| compound | symmetry | system | theory | remark | result | expt. |
|---|---|---|---|---|---|---|
| Ni4PtGe | P-6m2 | - | MACE-MPA-0 (machine-learned potential) | - | shear modulus (Hill average) 33.02 GPa; Young's modulus (Hill average) 93.63 GPa; elastic constant C11 269.1 GPa; elastic constant C12 213.2 GPa; elastic constant C13 104.9 GPa; elastic constant C33 326.2 GPa | - |
| YNbO4 | P2/c | initially P2/c | DFT (PBE) | - | shortest distance from Nb to another atom 1.866 Å | - |
| Mn2Co4HgGe | R-3m | - | SevenNet-l3i5 (machine-learned potential) | - | volume 12.5 Å³/atom | - |
| TiNi15Al4 | P4/mmm | (110) in-plane biaxial strain of -0.75% | PET-OMat-S (machine-learned potential) | - | volume 11.2 Å³/atom | - |
| In2O3 | Pbcn | - | HSE06@PBE | - | calculated band gap 2.40 eV | In2O3 (cubic, Ia-3): band gap = 2.8 eV (direct) |
| MnNi2Sb | P42/mmc | - | PBE+D2 | not the ground state; doubtful: it includes the strain energy of another functional's geometry | energy relative to the Fm-3m order 153.6 meV/atom | - |
| α-Cd3TeO6 | - | (010) in-plane biaxial strain of -3% | DFT (PBEsol) | - | longest distance from O to its first shell of neighbours 1.951 Å; strain normal to the (010) plane 2.913 % | - |
| CsFeS2 | Immm | ε_[010] = +1.5%, uniaxial | r2SCAN meta-GGA | - | longest distance from S to its first shell of neighbours 2.239 Å; mean transverse strain -0.207 % | - |
| LiCoO2 | P63mc | - | HSE06 hybrid DFT | - | calculated smallest direct gap 4.113 eV | - |
| Nb2CAs MAX phase | - | (0001) in-plane biaxial strain of +2.4% | LDA+SOC | - | calculated band gap 0.00 eV | unstrained Nb2CAs (P63/mmc): band gap = 0 eV (a metal, no gap) |
| ZnBe2N2 | P-3m1 | - | PET-MAD-S 1.6 (machine-learned potential) | - | energy of formation -0.77 eV/atom | - |
| NbZrO4 | P4/mmm | ε_[110] = +2.4%, uniaxial | DFT (PBE) | - | density of states within about 0.2 eV of the Fermi level 0.756 states/eV per atom; energy relative to the unstrained cell 8.231 meV/atom; uniaxial stress, positive in tension 10.10 GPa | - |